We ran HSEsol on TiTa$_{3}$N$_{4}$ (P$\bar{6}$m2) and found that its calculated band gap is 0.00 eV.

We ran rev-vdW-DF2 on Sr$_{2}$CdSn$_{3}$ (Cm) and found that its volume is 31.3 Å³ per atom.

We ran LDA on CaAg$_{2}$Se$_{2}$ (P$\bar{3}$m1) and found that its elastic constant C13 is 48.56 GPa, its elastic constant C33 is 98.78 GPa, its elastic constant C44 is 27.67 GPa, its Poisson's ratio (Hill average) is 0.331, its longitudinal speed of sound in a polycrystal is 4.005 km/s and its transverse speed of sound in a polycrystal is 2.014 km/s.

When Ge2Si7C (R3m) is calculated with LDA, the volume is 18.0 Å³ per atom.

We ran r2SCAN on β-Nb$_{2}$C (remark: without LO-TO splitting) and found that its highest zone-center phonon frequency is 641 cm⁻¹.

When Al3PSb2 (P3m1) is calculated with PBEsol, the formation energy is -0.20 eV per atom.

We ran HSE06 on PdNiF$_{6}$ (R$\bar{3}$) (shear strain of +0.75% between the [0001] and [11$\bar{2}$0] directions) and found that its largest spin moment on one atom is 1.794 μB, its energy relative to the unstrained cell is 0.109 meV/atom and its shear stress is 0.386 GPa.

When Y$_{2}$Mn$_{2}$Ga (Cmmm) is calculated with HSEsol, the volume is 18.8 Å³ per atom.

We ran revTPSS on rock-salt YS (Fm-3m) and found that its volume is 20.9 Å³ per atom. When it is measured, the volume is 20.65 Å³/atom (diffraction).

When MgIn2SnAs4 (I-42m) (at 2 GPa) is calculated with LDA, the lowest optical phonon at the zone centre (negative if imaginary) is 47.96 cm⁻¹.

When Os$_{3}$As$_{2}$ (P$\bar{3}$m1) is calculated with SevenNet-0 (machine-learned potential), the volume is 16.0 Å³ per atom.

We ran PBEsol on Sc$_{3}$N$_{2}$ (R$\bar{3}$m) (remark: without LO-TO splitting) and found that its highest zone-center phonon frequency is 529 cm⁻¹.